Computed values

In the lab, LaGaO3 (R-3c) shows a volume of 11.91 Å³/atom (diffraction). Within MACE-MPA-0 (machine-learned potential), rhombohedral perovskite lanthanum gallate is found to have an average volume per atom of 12.1 Å3/atom.
Within SevenNet-0+D3(BJ) (machine-learned potential), AsGa3O12P2 (C2, No. 5) is found to have an average volume per atom of 13.3 Å3/atom.